DFT results

Task: estimate the DFT-r2SCAN result for ZrAs2 (space group Pnma).
Answer: cell parameter a 6.838 Å, lattice constant b 3.709 Å, cell length c 9.094 Å, mass per unit volume 6.944 g cm⁻³, average nearest-neighbor distance ⟨d_NN⟩ 2.727 Å and minimum first-shell distance around Zr 2.792 Å
Experiment gives it a = 6.801, b = 3.689, c = 9.027 Å (diffraction, on the paper's own axes).

Task: estimate the DFT-PBEsol result for SnSi3O8 (space group Cmmm) (+1.2% uniaxial strain along [100]).
Answer: cell parameter a 6.112 Å, lattice constant b 6.228 Å, cell length c 5.649 Å, mass per unit volume 5.112 g cm⁻³, average nearest-neighbor distance ⟨d_NN⟩ 1.814 Å and minimum first-shell distance around Si 1.771 Å

Q: What does DFT-PBEsol give for TaNbO5 (space group Pm) (+0.8% biaxial strain in the (001) plane)?
A: The cell parameter a is 3.869 Å, the lattice constant b is 3.884 Å, the cell length c is 6.754 Å, the mass per unit volume is 6.038 g cm⁻³, the average nearest-neighbor distance ⟨d_NN⟩ is 1.933 Å and the minimum first-shell distance around Nb is 1.871 Å.

Task: estimate the DFT-r2SCAN result for NaInTe2 (space group I4/mcm) (at 0.5 GPa).
Answer: cell parameter a 8.309 Å, cell length c 7.214 Å, mass per unit volume 5.241 g cm⁻³, average nearest-neighbor distance ⟨d_NN⟩ 2.999 Å, minimum first-shell distance around Na 3.532 Å and longest center-to-vertex distance in the Na coordination polyhedron 3.607 Å
Experiment gives NaInTe2 (I4/mcm) at ambient pressure a = 8.33 Å.